First-principles data

Crystal & Symmetry & Functional & Result & measured \\
\hline
Li2EuHfF8 & I-4 & r²SCAN & electron effective mass for density of states calculations 24 m_0; effective density of states at the conduction band edge at 300 K 3e+21 per cm³; CB1–CB2 separation within the CBM spin channel 0.47 eV; opposite-spin CB edge relative to the overall CB minimum 0.00 eV; VB1–VB2 splitting in the spin channel of the VBM 0.02 eV & - \\
tetragonal sodium carbide Na$_2$C$_2$ & I4$_1$/acd & r²SCAN & electron effective mass for density of states calculations 1.2 m_0; effective density of states at the conduction band edge at 300 K 3.4e+19 per cm³; energy separation between the two lowest conduction bands 0.00 eV; hole effective mass m$_p$* 4.5 m_0; hole DOS effective mass 4.4 m_0; N$_v$ at 300 K 2.3e+20 per cm³ & - \\
tetragonal sodium yttrium molybdenum oxide Na$_5$YMo$_4$O$_{16}$ & I4$_1$/a & r²SCAN & electron effective mass for density of states calculations 4.4 m_0; effective density of states at the conduction band edge at 300 K 2.3e+20 per cm³; energy separation between the two lowest conduction bands 0.02 eV; hole effective mass m$_p$* 12 m_0; hole DOS effective mass 13 m_0; N$_v$ at 300 K 1.1e+21 per cm³ & - \\
monoclinic cesium lanthanum samarium sulfide Cs$_3$La$_2$SmS$_6$ & C2/m & r2SCAN+rVV10 & electron effective mass for density of states calculations 1.3 m_0; effective density of states at the conduction band edge at 300 K 3.6e+19 per cm³; energy separation between the two lowest conduction bands 0.43 eV; hole effective mass m$_p$* 1.5 m_0; hole DOS effective mass 3.1 m_0; N$_v$ at 300 K 1.4e+20 per cm³ & - \\
triclinic C$_{13}$H$_{15}$ClO & P-1 & r2SCAN+rVV10 & electron effective mass for density of states calculations 5.8 m_0; effective density of states at the conduction band edge at 300 K 3.5e+20 per cm³; energy separation between the two lowest conduction bands 0.09 eV; hole effective mass m$_p$* 12 m_0; hole DOS effective mass 9.4 m_0; N$_v$ at 300 K 7.2e+20 per cm³ & - \\
orthorhombic bismuth gallium ruthenium oxide BiGa$_2$RuO$_8$ & Cmmm & r²SCAN & electron effective mass for density of states calculations 9.9 m_0; effective density of states at the conduction band edge at 300 K 7.9e+20 per cm³; CB1–CB2 separation within the CBM spin channel 0.37 eV; hole effective mass m$_p$* 2.7 m_0; hole DOS effective mass 6.8 m_0; N$_v$ at 300 K 4.5e+20 per cm³ & - \\
monoclinic VTlPS$_5$ & C2/m & r²SCAN & electron effective mass for density of states calculations 7.3 m_0; effective density of states at the conduction band edge at 300 K 5e+20 per cm³; CB1–CB2 separation within the CBM spin channel 0.22 eV; opposite-spin CB edge relative to the overall CB minimum 0.72 eV; hole effective mass m$_p$* 2.3 m_0; hole DOS effective mass 2.0 m_0 & - \\
monoclinic C$_9$H$_{14}$ClN$_3$O$_3$ & P2$_1$ & r2SCAN+rVV10 & electron effective mass for density of states calculations 13 m_0; effective density of states at the conduction band edge at 300 K 1.2e+21 per cm³; energy separation between the two lowest conduction bands 0.00 eV; hole effective mass m$_p$* 8.8 m_0; hole DOS effective mass 11 m_0; N$_v$ at 300 K 9.5e+20 per cm³ & - \\
monoclinic rubidium neptunium tin telluride Rb$_2$NpSnTe$_4$ & P2/m & r2SCAN+rVV10 & electron effective mass for density of states calculations 6.7 m_0; effective density of states at the conduction band edge at 300 K 4.3e+20 per cm³; CB1–CB2 separation within the CBM spin channel 0.03 eV; hole effective mass m$_p$* 1.1 m_0; hole DOS effective mass 1.6 m_0; N$_v$ at 300 K 5e+19 per cm³ & - \\
orthorhombic rubidium yttrium silver selenide RbY$_2$AgSe$_4$ & Cmcm & r2SCAN+rVV10 & electron effective mass for density of states calculations 1.5 m_0; effective density of states at the conduction band edge at 300 K 4.5e+19 per cm³; energy separation between the two lowest conduction bands 0.00 eV; hole effective mass m$_p$* 0.65 m_0; hole DOS effective mass 0.81 m_0; N$_v$ at 300 K 1.8e+19 per cm³ & - \\
hexagonal cesium potassium gold hydride CsKAuH$_3$ & P6$_3$/mmc & r²SCAN & electron effective mass for density of states calculations 1.4 m_0; effective density of states at the conduction band edge at 300 K 4.3e+19 per cm³; energy separation between the two lowest conduction bands 0.18 eV; hole effective mass m$_p$* 2.8 m_0; hole DOS effective mass 3.5 m_0; N$_v$ at 300 K 1.6e+20 per cm³ & - \\
rhombohedral potassium scandium gallium oxide K$_4$Sc$_3$GaO$_8$ & R-3m & r²SCAN & electron effective mass for density of states calculations 0.54 m_0; effective density of states at the conduction band edge at 300 K 9.9e+18 per cm³; energy separation between the two lowest conduction bands 0.43 eV; hole effective mass m$_p$* 2.0 m_0; hole DOS effective mass 4.2 m_0; N$_v$ at 300 K 2.1e+20 per cm³ & - \\
orthorhombic zinc phosphide ZnP$_2$ & Pna2$_1$ & r²SCAN & electron effective mass for density of states calculations 1.4 m_0; effective density of states at the conduction band edge at 300 K 4e+19 per cm³; energy separation between the two lowest conduction bands 0.00 eV; hole effective mass m$_p$* 0.53 m_0; hole DOS effective mass 1.4 m_0; N$_v$ at 300 K 4e+19 per cm³ & ZnP2 (P21/c): hole mass = 4.27 m_e (along a, exciton reflectivity and transmission spectra) \\
monoclinic radium aluminum americium oxide Ra$_2$AlAmO$_5$ & P2$_1$ & r²SCAN & electron effective mass for density of states calculations 10 m_0; effective density of states at the conduction band edge at 300 K 8e+20 per cm³; CB1–CB2 separation within the CBM spin channel 0.00 eV; opposite-spin CB edge relative to the overall CB minimum 0.82 eV; hole DOS effective mass 21 m_0; N$_v$ at 300 K 2.4e+21 per cm³ & - \\
rhombohedral NiTlAsO$_4$ & R-3 & r2SCAN+U & electron effective mass for density of states calculations 1.8 m_0; effective density of states at the conduction band edge at 300 K 5.9e+19 per cm³; CB1–CB2 separation within the CBM spin channel 0.01 eV; hole effective mass m$_p$* 5.3 m_0; hole DOS effective mass 7.1 m_0; N$_v$ at 300 K 4.8e+20 per cm³ & - \\
tetragonal francium molybdenum hydride Fr$_3$MoH$_8$ & I-42m & r²SCAN & electron effective mass for density of states calculations 1.2 m_0; effective density of states at the conduction band edge at 300 K 3.1e+19 per cm³; CB1–CB2 separation within the CBM spin channel 1.07 eV; hole DOS effective mass 21 m_0; N$_v$ at 300 K 2.4e+21 per cm³; VB1–VB2 splitting in the spin channel of the VBM 1.44 eV & - \\
tetragonal silver magnesium indium sulfide AgMg$_2$InS$_4$ & I-42m & r²SCAN & electron effective mass for density of states calculations 0.25 m_0; effective density of states at the conduction band edge at 300 K 3.1e+18 per cm³; energy separation between the two lowest conduction bands 1.48 eV; hole effective mass m$_p$* 1.5 m_0; hole DOS effective mass 3.8 m_0; N$_v$ at 300 K 1.9e+20 per cm³ & - \\
monoclinic lanthanum beryllium oxide La$_2$Be$_2$O$_5$ & C2/c & r²SCAN & electron effective mass for density of states calculations 4.1 m_0; effective density of states at the conduction band edge at 300 K 2e+20 per cm³; energy separation between the two lowest conduction bands 0.22 eV; hole effective mass m$_p$* 1.6 m_0; hole DOS effective mass 2.3 m_0; N$_v$ at 300 K 8.7e+19 per cm³ & - \\
KCu2VS4 & Ama2 & r²SCAN & electron effective mass for density of states calculations 5.6 m_0; effective density of states at the conduction band edge at 300 K 3.3e+20 per cm³; energy separation between the two lowest conduction bands 0.00 eV; hole effective mass m$_p$* 1.7 m_0; hole DOS effective mass 2.4 m_0; N$_v$ at 300 K 9.6e+19 per cm³ & - \\
monoclinic manganese gallium bromide MnGa$_2$Br$_8$ & C2/m & r2SCAN+U+rVV10 & electron effective mass for density of states calculations 0.52 m_0; effective density of states at the conduction band edge at 300 K 9.5e+18 per cm³; CB1–CB2 separation within the CBM spin channel 0.54 eV; hole effective mass m$_p$* 11 m_0; hole DOS effective mass 8.9 m_0; N$_v$ at 300 K 6.6e+20 per cm³ & - \\
tetragonal francium ytterbium bromide Fr$_2$YbBr$_4$ & I4/mmm & r2SCAN+rVV10 & electron effective mass for density of states calculations 0.33 m_0; effective density of states at the conduction band edge at 300 K 4.7e+18 per cm³; energy separation between the two lowest conduction bands 0.67 eV; hole DOS effective mass 37 m_0; N$_v$ at 300 K 5.6e+21 per cm³; valence-band separation E$_{v1}$ − E$_{v2}$ 0.00 eV & - \\
rhombohedral silver scandium zirconium selenide Ag$_3$Sc$_3$ZrSe$_8$ & R-3m & r²SCAN & electron effective mass for density of states calculations 1.7 m_0; effective density of states at the conduction band edge at 300 K 5.3e+19 per cm³; energy separation between the two lowest conduction bands 0.00 eV; hole effective mass m$_p$* 0.38 m_0; hole DOS effective mass 0.75 m_0; N$_v$ at 300 K 1.6e+19 per cm³ & - \\
monoclinic manganese scandium titanium oxide MnSc$_2$TiO$_6$ & P2$_1$/c & r2SCAN+U & electron effective mass for density of states calculations 3.5 m_0; effective density of states at the conduction band edge at 300 K 1.7e+20 per cm³; CB1–CB2 separation within the CBM spin channel 0.05 eV; hole effective mass m$_p$* 24 m_0; hole DOS effective mass 17 m_0; N$_v$ at 300 K 1.8e+21 per cm³ & - \\
LiBi3O4Br2 & Amm2 & r²SCAN & electron effective mass for density of states calculations 0.93 m_0; effective density of states at the conduction band edge at 300 K 2.3e+19 per cm³; energy separation between the two lowest conduction bands 0.52 eV; hole effective mass m$_p$* 1.8 m_0; hole DOS effective mass 3.1 m_0; N$_v$ at 300 K 1.4e+20 per cm³ & - \\